SnGeSSe (space group Pm) was studied in HSE06, where its calculated band gap E_g equals 1.0 eV.
Al2Cd3P4 (space group C2/c) was studied in PET-OMat-S (machine-learned potential), where its lowest ω_opt(Γ) (< 0 if imaginary) equals 43.90 cm^-1.
Within LDA, AlAsSiS (space group P3m1) (+1% biaxial strain in the (0001) plane) is found to have an absorption edge at α = 10 μm⁻¹ of 2.340 eV, a reflectivity at 589 nm of 32.36 %, a refractive index n (λ = 589 nm) of 3.617, an extinction coefficient k at 589 nm of 0.273, a refractive index n (λ = 193 nm) of 1.579 and an extinction coefficient k at 193 nm of 3.043.
Within HSE06, Ba2BiTaO6 (space group C2/m) (+1.5% uniaxial strain along [001]) is found to have a volume per atom of 16 A^3/atom.
Within HSE06, Pb4SSe2Te (space group F222) is found to have a calculated band gap E_g of 0.6 eV.
Within HSE06, Co2MoTi3Si3 (space group Amm2) (+2% biaxial strain in the (001) plane) is found to have a density of electronic states g(E) within roughly 0.2 eV on either side of the Fermi level of 0.381 states/eV per atom, a strain energy of 11.79 meV per atom and an average in-plane normal stress (+ tensile, − compressive) of 6.838 GPa.
AgPd4 (space group R-3m) (-1% uniaxial strain along [11-20]) was studied in r2SCAN (remark: doubtful: the average over energy may be far from the value at the Fermi level itself, and can even change the other way), where its density of electronic states g(E) within roughly 0.2 eV on either side of the Fermi level equals 1.526 states/eV per atom.
YNiMn (space group Pmma) was studied in MACE-MPA-0 (machine-learned potential) (remark: doubtful: it relaxed to a cell whose proportions differ from the given one's by over 8%; without LO-TO splitting), where its highest-frequency Γ mode without LO–TO splitting equals 229 cm^-1.
Within SevenNet-l3i5 (machine-learned potential), NbTaSbO7F (space group Amm2) is found to have a formation energy from the elements of -2.3 eV/atom.
Within MS-B86bl, PtIr (space group Pm-3m) is found to have a volume per atom of 15 A^3/atom.
TeAsCl (space group C2/m) was studied in HSE06+D3, where its calculated band gap E_g equals 0.7 eV.
Within PBEsol, Sn2Cd2STe3 (space group P4mm) (remark: doubtful) is found to have an extinction coefficient k at 589 nm of 3.511.
Within B3PW91, hexagonal lanthanum oxysulfide is found to have a calculated band gap E_g of 4.5 eV.
Within HSE06+D3, Bi2Sb2STe5 (space group R3m) is found to have a calculated band gap E_g of 0.8 eV.
Within r2SCAN, AuV8 (space group I4/mmm) is found to have a density of electronic states g(E) within roughly 0.2 eV on either side of the Fermi level of 0.951 states/eV per atom.
Experimentally, unstrained CdPrCsSe3 (Cmcm) has a volume of 32.43 Å³/atom (153 K, diffraction). CdPrCsSe3 (space group Cmcm) (-2% biaxial strain in the (001) plane) was studied in PBEsol, where its volume per atom equals 31 A^3/atom.